DFT results

cubic BaCl3 (Pm-3m), non-spin-polarized by PBE -> average volume per atom 26.7 Å^3/atom
tetragonal WScBa2O6 (I4/mmm) by r²SCAN+U -> average volume per atom 13.8 Å^3/atom
orthorhombic SnNa2S3 (Cmc21) by r²SCAN+rVV10 -> average volume per atom 26.5 Å^3/atom
Ca2MnGe2 (P4/mbm) by PBE -> average volume per atom 22.1 Å^3/atom
rhombohedral Rh2O3 (R-3c), non-spin-polarized by r²SCAN -> average volume per atom 10.6 Å^3/atom
tetragonal CoVLi2As2 (P-4m2) by r²SCAN -> average volume per atom 15.7 Å^3/atom
tetragonal Au2ReNb2 (I4/mmm) by r²SCAN -> average volume per atom 16.9 Å^3/atom
tetragonal RbPoF5 (I4mm) by r²SCAN -> average volume per atom 32.4 Å^3/atom
tetragonal Fe2Sr3O5I2 (I4/mmm) by r²SCAN+U -> average volume per atom 19.1 Å^3/atom
monoclinic LaCF (C2/m) by r²SCAN+rVV10 -> average volume per atom 16.4 Å^3/atom
Mn6FeOsIr2 (I41md) by r²SCAN -> average volume per atom 13.5 Å^3/atom
rhombohedral Ga3O7P (R3m) by r²SCAN -> average volume per atom 11.1 Å^3/atom [lab value: volume = 11.06 Å³/atom (293 K, diffraction)]